First-principles data

Q: What does r2SCAN give for a (100) slab of Ir2MgSc2Sb2 (P-4m2, No. 115) (remark: may be polar)?
A: The E_surf is 1.15 J m⁻².

Task: estimate the HSE06 result for MnAl3Si2As3Se (R3m) (wavelength: 248).
Answer: HSE06 refractive index at 248 nm 3.30 and Δn at 248 nm (HSE06 bands) 0.140

Q: What does r2SCAN give for a (112) slab of Mn5SiB2 (I4/mcm, No. 140)?
A: The E_surf is 2.24 J m⁻².

Task: estimate the Boltzmann transport in two models of scattering (r²SCAN's bands fitted to HSE06's, with spin-orbit coupling) result for Bi2Te3 (P-3m1) (temperature: 600, bands: hse06, doping: 19).
Answer: two-signed thermoelectric power at T = 600 K 82 μV K⁻¹

Q: What does r²SCAN+rVV10 give for CaSr5As4 (Fdd2, No. 43)?
A: The formation energy from the elements is -1.33 eV atom⁻¹.

Q: What does the bands' velocities (r²SCAN, with PBEsol's spin-orbit correction) give for ScZrSb2 (Pmma) (spin-orbit: if heavy)?
A: The plasma frequency ωp (r²SCAN, with any spin-orbit correction) is 3.18 eV.

Task: estimate the r2SCAN result for a (111) slab of zinc diarsenide (ZnAs2) (C2/c, No. 15).
Answer: E_surf 0.49 J m⁻²

Task: estimate the r²SCAN+rVV10, for the best-conducting or the mean polarisation result for Al5Zr6C9 (P63/mmc, No. 194).
Answer: lowest plasmon energy for the most conductive or the average polarisation 1.16 eV

Q: What does r2SCAN give for a (110) slab of CdMgI4 (I-4, No. 82)?
A: The E_surf is 0.20 J m⁻².

Task: estimate the r2SCAN result for W2TaB (Cmcm, No. 63) (remark: metallic, and in good metals electrons carry most of the heat).
Answer: Debye average elastic wave velocity (vm) 3.68 km s⁻¹, highest acoustic velocity v_max over all propagation directions 5.83 km s⁻¹, lowest elastic wave velocity along any direction 3.16 km s⁻¹, polycrystalline acoustic impedance 98.2 MRayl and minimum lattice thermal conductivity at 300 K (Cahill model) 1.05 W/m·K

Task: estimate the r2SCAN result for Os2Si (Fm-3m, No. 225).
Answer: magnetic moment per atom 0.00 μB per atom

Task: estimate the r2SCAN result for MgPtH (P4/mmm).
Answer: average volume per atom 11.6 Å3/atom

Q: What does r²SCAN+rVV10 give for KGeNbO5 (Pnma, No. 62)?
A: The average volume per atom is 13.4 Å3/atom.

Task: estimate the PBEsol result for NbTa3Ca4N8 (R-3m, No. 166).
Answer: ω_log 23.6 meV, clean-limit London penetration depth 54 nm, intrinsic coherence length ξ0 34 nm, relative width of the superconducting gap distribution on the Fermi surface 29 % and λ × mean-squared phonon energy 1211 meV²

Q: What does G0W0@r²SCAN give for Ga8CoZr2 (P4/mmm, No. 123)?
A: The hot-electron lifetime at 2 eV (G0W0) is 11.3 fs, the λ_IMFP of electrons at an energy of 2 eV (G0W0) is 4.6 nm, the λ_IMFP of electrons at an energy of 5 eV (G0W0) is 1.2 nm, the hot-hole lifetime at 2 eV (G0W0) is 8.9 fs and the hole λ_inel (2 eV, G₀W₀) is 2.9 nm.

Task: estimate the r2SCAN result for a (111) slab of RhNbGe (F-43m, No. 216) (remark: may be polar).
Answer: E_surf 2.17 J m⁻²

Q: What does HSE06 give for BiSm3O3 (P42/mnm, No. 136) (remark: 4f levels left out)?
A: The calculated minimum direct band gap is 0.84 eV.

Task: estimate the r²SCAN+U result for MgCu2O4 (P2/m, No. 10) (temperature: 300).
Answer: phonon thermal conductivity κph in the direction where it is highest, from the Boltzmann equation with r2SCAN+U at 300 K 62.53 W/m·K, average lattice thermal conductivity of the isotopically pure crystal at 300 K (BTE, r2SCAN+U) 27.33 W/m·K, relative weight of four-phonon processes in the scattering of heat-conducting phonons at 300 K (r2SCAN+U Boltzmann transport) 8.0 %, Λ50 (r2SCAN+U phonon BTE, 300 K) 40.9 nm, κL along a at 300 K (BTE, r2SCAN+U) 7.95 W/m·K and lattice contribution to the thermal conductivity along b at 300 K (Peierls–Boltzmann equation, r2SCAN with a Hubbard U correction) 62.53 W/m·K

Q: What does r2SCAN give for Sn3Ni (P63/m, No. 176)?
A: The magnetic moment per atom is 0.00 μB per atom.

Q: What does r²SCAN+U give for Sr6PbFe4O10Br4Cl2 (Pmm2)?
A: The shear modulus is 22 GPa and the Young's modulus (Y) is 57 GPa.

Task: estimate the r2SCAN result for Be2MgO3 (Imm2, No. 44) (temperature: 300).
Answer: r2SCAN Boltzmann-transport lattice thermal conductivity κl along the best-conducting direction at 300 K 61.62 W/m·K, directionally averaged lattice thermal conductivity κl at 300 K for a monoisotopic composition (Peierls–Boltzmann equation, r2SCAN) 48.94 W/m·K, Γ_4ph/Γ_total of heat-carrying phonons at 300 K (r2SCAN, BTE) 2.8 %, Λ at κ_cum/κL = 0.5 (r2SCAN phonon BTE, 300 K) 49.2 nm, lattice contribution to the thermal conductivity along a at 300 K (Boltzmann transport, r2SCAN functional) 40.76 W/m·K and b-axis lattice thermal conductivity at 300 K from the Boltzmann transport equation with r2SCAN 61.62 W/m·K

Q: What does r2SCAN give for Ba2Nb5O9 (P4/mmm)?
A: The formation energy from the elements is -2.82 eV atom⁻¹.

Q: What does r²SCANh give for In18O19 (Imm2)?
A: The average volume per atom is 17.8 Å3/atom.

When VBaTlO4 (Pnma) is measured, the volume is 17.25 Å³/atom (diffraction).
Task: estimate the r2SCAN result for VBaTlO4 (Pnma, No. 62).
Answer: average volume per atom 17.4 Å3/atom